First-principles data

compound & symmetry & theory & remark & result & experiment \\
\hline
orthorhombic magnesium copper arsenide MgCuAs & Cmcm, no. 63 & r2SCAN meta-GGA & - & computed band gap 0.00 eV & - \\
orthorhombic potassium silver tin telluride K2Ag2SnTe4 & Ibam, no. 72 & r2SCAN meta-GGA & - & density 4.94 g/cm³; energy above competing phases 7 meV/atom; cohesive energy 2.79 eV/atom & K2Ag2SnTe4 (tetragonal): density 5.417 g/cm³ (single crystal, calculated from X-ray cell) \\
cubic LaGdPd6 intermetallic & Fm-3m, no. 225 & r2SCAN meta-GGA & the magnetic order is undecided & largest atomic moment 7.03 μB; magnetisation 0.00 T; size of the spin polarisation at Fermi level 0.0 %; lead of parallel spins over the best other order -2 meV per magnetic atom & - \\
orthorhombic NaLuSn intermetallic & Pnma, no. 62 & HSE06 hybrid DFT & - & computed least direct gap 1.14 eV & - \\
monoclinic scandium nickel silicide Sc3Ni2Si2 & C2/m, no. 12 & DFT (PBE) & - & volume 16.5 Å³ per atom & - \\
rhombohedral TiVB2O6 & R-3, no. 148 & r2SCAN meta-GGA & - & density 3.91 g/cm³; energy above competing phases -2 meV/atom; cohesive energy 6.64 eV/atom & - \\
TbCrO4 & I41/amd & r²SCAN+U & - & volume 13.3 Å³ per atom & volume 13.44 Å³/atom (diffraction) \\
K2TaO3F & I4mm & r²SCAN+rVV10 & - & formation energy -2.96 eV per atom & - \\
monoclinic indium selenide InSe & C2/m, no. 12 & HSE06 hybrid DFT & - & computed least direct gap 1.63 eV & InSe (hexagonal layered): smallest direct gap 1.4 eV \\
monoclinic AuRbSeO4 & P2_1/m, no. 11 & r²SCAN+rVV10 & - & formation energy -0.94 eV per atom & - \\
monoclinic strontium lanthanum chromium arsenide SrLaCr2As4 & P2_1/m, no. 11 & DFT (PBE) & - & largest atomic moment 2.71 μB; magnetisation 0.00 T; size of the spin polarisation at Fermi level 0.0 %; lead of parallel spins over the best other order -260 meV per magnetic atom & - \\
CdZnCr4Se8 & F-43m & r2SCAN meta-GGA & - & formation energy -0.85 eV per atom & - \\
orthorhombic niobium platinum boride NbPtB & Pnma, no. 62 & r2SCAN meta-GGA & - & volume 12.8 Å³ per atom & - \\
Ba2CrRuO6 & P63mc & PBE+U & - & computed least direct gap 1.13 eV & - \\
tetragonal barium lanthanum palladium oxide BaLa2PdO5 & P4/mbm, no. 127 & r2SCAN meta-GGA & - & volume 15.7 Å³ per atom & - \\
triclinic yttrium bismuth thorium oxide YBiThO6 & P1, no. 1 & r2SCAN meta-GGA & - & density 8.54 g/cm³; cohesive energy 6.01 eV/atom & - \\